Calculations on a sheet of WSe2 with r²SCAN yield a lattice constant a of 3.316 Å, a mean distance to the nearest neighbour of 2.536 Å, a height between the outermost atoms of 3.325 Å and a mean distance from Se to its 3 nearest neighbours of 2.536 Å. Calculations on the point defect In_Pb in PbSn2SSe2 [P3m1] (1 of 4 replaced) with r²SCAN yield a lattice constant a of 4.205 Å, a lattice constant c of 10.55 Å, a mean distance from the doped site to its 6 nearest neighbours of 3.024 Å and a change in volume per atom of -1.624 %. With PBE, we obtain for CdHgSTe [P3m1] a lattice constant a of 4.461 Å and a lattice constant c of 7.297 Å. When CuP2 (P21/c) is measured, a = 5.8, b = 4.806, c = 7.526 Å (X-ray diffraction, on the paper's own axes) and the density is 4.2 g/cm³ (CuP2 type, 298 K). Calculations on CuP2 [P2_1/c] with r²SCAN yield a lattice constant a of 5.769 Å, a lattice constant b of 4.792 Å, a lattice constant c of 7.506 Å, a density of 4.348 g/cm³, a mean distance to the nearest neighbour of 2.214 Å and a β of the conventional cell of 112.5 °. With PBEsol, we obtain for the point defect O_C (site 3 of 3) in Hf8C5 [R-3m] (1 of 10 replaced) a lattice constant a of 6.501 Å, a lattice constant c of 15.76 Å, a mean distance from the doped site to its 6 nearest neighbours of 2.310 Å and a change in volume per atom of -0.856 %. Calculations on Sb2SeTe2 [R3m] with PBE+D3(BJ) yield a lattice constant a of 4.193 Å, a lattice constant c of 29.09 Å, a density of 6.496 g/cm³, a mean distance to the nearest neighbour of 2.953 Å and a mean spacing of the layers of 9.697 Å. Calculations on SrPb3S2Se2 [R-3m] with PBEsol yield a lattice constant a of 4.267 Å and a lattice constant c of 41.81 Å. With PBE+D3(BJ), we obtain for TaSn2S5Se [Cm] a lattice constant a of 6.429 Å, a lattice constant b of 11.03 Å, a lattice constant c of 5.814 Å, a density of 5.296 g/cm³, a mean distance to the nearest neighbour of 2.492 Å and a β of the conventional cell of 90.49 °. Calculations on LuScAlN3 [Imm2] with r²SCAN yield a lattice constant a of 3.126 Å, a lattice constant b of 4.576 Å, a lattice constant c of 9.390 Å, a density of 7.144 g/cm³, a mean distance to the nearest neighbour of 2.149 Å and a shortest distance between two atoms of 2.088 Å. With PBE, we obtain for WCu5 [P6322] a lattice constant a of 4.518 Å, a lattice constant c of 8.682 Å, a density of 10.85 g/cm³, a mean distance to the nearest neighbour of 2.598 Å and a shortest distance between two atoms of 2.587 Å. With PBEsol, we obtain for Co3Mn [Pm-3m] (remark: doubtful) a lattice constant a of 3.425 Å, a density of 9.580 g/cm³, a mean distance to the nearest neighbour of 2.422 Å and a shortest distance between two atoms of 2.422 Å. Calculations on WMo3Se2Te6 [Pmm2] with rev-vdW-DF2 yield a lattice constant a of 3.478 Å, a lattice constant b of 13.87 Å and a lattice constant c of 6.019 Å.